First-principles data

Calculations on Er3Al5O12 (space group Ia-3d) with DFT (LDA) (remark: 4f levels left out) yield a computed band gap of 4.64 eV. Calculations on Al₂W₃O₁₂ (aluminum tungsten oxide) (space group Pbcn) with PBE+U (remark: without LO-TO splitting) yield a highest zone-center phonon frequency of 1020 cm-1. Calculations on orthorhombic perovskite FeTbO₃ with B3LYP (remark: 4f moments left out) yield a spin moment of Fe of 3.92 μB. When it is measured, the ordered moment is 4.8 μB (orthorhombic perovskite, for Fe, neutron diffraction). Calculations on B₄C (space group Cm) (single point on the r2SCAN geometry) with evGW0 yield a computed band gap of 4.13 eV. Measurements on B4C (icosahedral, R-3m) find a band gap of 2.0 eV. With G0W0 from r²SCAN, we obtain for Ta₂Rb₃AsS₁₁ (space group Cc) (lattice parameters and atomic positions from r2SCAN+rVV10) a computed band gap of 3.31 eV. In experiments on it, the optical gap is 2.21 eV (powder, electronic absorption spectroscopy). With HLE17, we obtain for Li2PbGeS4 (space group I-42m) (on the r2SCAN structure) a computed band gap of 2.89 eV. As measured, it has a band gap of 2.41 eV. With revPBE+D3, we obtain for delta-TaN (space group Fm-3m) a volume of 10.4 Å³/atom. In experiments on TaN (P6/mmm), the volume is 11.31 Å³/atom (diffraction). Calculations on AlI3 (space group P21/c) with optB88-vdW yield a volume of 41.1 Å³/atom. In experiments on it, the volume is 41.17 Å³/atom (diffraction).